IrSbS (Pca21): calculated and measured properties

### Volume
| source | value | notes |
|---|---|---|
| GGA-PBEsol | 18.25 Å³/atom | calculated |
| r²SCAN+D3(BJ) | 18.41 Å³/atom | calculated |
| vdW-DF3-opt2 | 18.7 Å³/atom | calculated |
| r²SCAN+rVV10 | 18.49 Å³/atom | calculated |
| PET-OMAD-S (machine-learned potential) | 18.25 Å³/atom | calculated |
| SevenNet-l3i5 (machine-learned potential) | 18.99 Å³/atom | calculated |
| PET-OMat-S+D3(BJ) (machine-learned potential) | 18.34 Å³/atom | calculated |
| HSE06 hybrid DFT | 18.35 Å³/atom | calculated |
| rev-vdW-DF2 | 18.76 Å³/atom | calculated |
| r2SCAN meta-GGA | 18.68 Å³/atom | calculated |
| experiment | 18.23 Å³/atom | diffraction |